Simulation summary

rMS-RPBEl predicts that rhombohedral Sc2Pt3Al (R-3m) has a D(E) averaged from about 0.2 eV below to about 0.2 eV above EF of 0.467 states/eV per atom.

SCAN+rVV10 predicts that InAuNiSn (P3m1) has a cell volume per atom of 18.9 Å^3/atom.

PET-OMat-S (machine-learned potential) gives tetragonal Si7C (I-42m) (at 10 GPa) a cell volume per atom of 16.0 Å^3/atom.

AK13 gives tetragonal LuSc2InN4 (I4/mmm) a conduction-band effective mass of 0.45 m_e.

HSE06 predicts that W2Ru3Ir3 (P-6m2) has a theoretical band gap of 0.00 eV.

rVV10 gives rhombohedral fluorine (R-3m) (at 1 GPa) (remark: without LO-TO splitting) a highest-frequency Γ mode without LO–TO splitting of 899 cm-1.

MACE-MPA-0 (machine-learned potential) gives Y2CuAl3 (Cm) a cell volume per atom of 20.4 Å^3/atom.

r2SCAN predicts that Li2SnO3 (C2/c) has a static dielectric constant of 7.1.

r2SCAN gives NbGe2 (P6222) a lowest zone-center optical phonon frequency (negative if imaginary) of 101.0 cm-1.

r2SCAN gives tetragonal Hf2Ge (I4/mcm) a phonon-limited basal-plane resistivity at room temperature of 35.60 μΩ·cm, a phonon-induced electrical resistivity in the c direction at room temperature of 13.67 μΩ·cm, an electron-phonon interaction constant lambda of 0.297 and a mean free path of electrons at room temperature of 9.541 nm. Experiment gives it a resistivity of 40 μΩ cm (polycrystal, 293 K, four-probe).

vdW-DF2 gives TiPd2 (I4/mmm) (+1% uniaxial strain along [100]) (remark: without LO-TO splitting) a highest-frequency Γ mode without LO–TO splitting of 189 cm-1.

LDA (VWN) predicts that rhombohedral SrCdAsI (R-3m) has a theoretical lowest direct bandgap of 0.526 eV.

r2SCAN gives monoclinic BaIr2Cu (Cm) an a-axis lattice constant of 7.554 Å, a lattice constant b of 4.359 Å, a cell parameter along the c axis of 6.070 Å, a crystallographic density Dx of 10.68 g/cm³, an avg. NN distance rNN of 2.653 Å and a mean bond length at the Ir site for 6-fold coordination of 2.546 Å.

vdW-DF3-opt2 predicts that LiTi2Ir3 (P4/mmm) has a D(E) averaged from about 0.2 eV below to about 0.2 eV above EF of 0.385 states/eV per atom.

HSE06 predicts that tetragonal Nb2Ge (P4/nmm) has a cell volume per atom of 17.0 Å^3/atom.

PBEsol gives tetragonal MgSc2Sn (P4/mmm) a bulk modulus of 68 GPa.

r2SCAN gives CuGaSe2 (P3m1) an enthalpy of formation of -0.48 eV atom⁻¹. In experiments on CuGaSe2 (I-42d), the formation enthalpy is -316.6 kJ/mol.

HSE06 predicts that MgZnO2 (P63mc) (at 1.5 GPa) has a theoretical band gap of 3.34 eV. Experimentally, Mg0.5Zn0.5O (alloy) has a band gap of 4.5 eV (film, metastable solid solution).

ωB97X gives trigonal InAlN2 (P3m1) a cell volume per atom of 12.8 Å^3/atom.

MGGAC gives tetragonal BaLaFeO4 (I4mm) a magnetization M of 0.69 μB per atom.

PBEsol predicts that BaAgAuF6 (C2) (+6.75% shear strain between [001] and [010]) has a lowest zone-center optical phonon frequency (negative if imaginary) of 46.53 cm-1.

TM gives tetragonal Ti8CuAgZn2 (I4/mmm) a D(E) averaged from about 0.4 eV below to about 0.4 eV above EF of 0.800 states/eV per atom.

Tersoff (force field) predicts that monoclinic silicon dioxide (C2) (+1.5% uniaxial strain along [100], other dimensions held) has a strain energy of 1.600 meV atom⁻¹ and a uniaxial stress σ (positive in tension) of 1.848 GPa.

PET-MAD-S 1.6 (machine-learned potential) predicts that trigonal NbAlN2 (P3m1) has an enthalpy of formation of -1.14 eV atom⁻¹.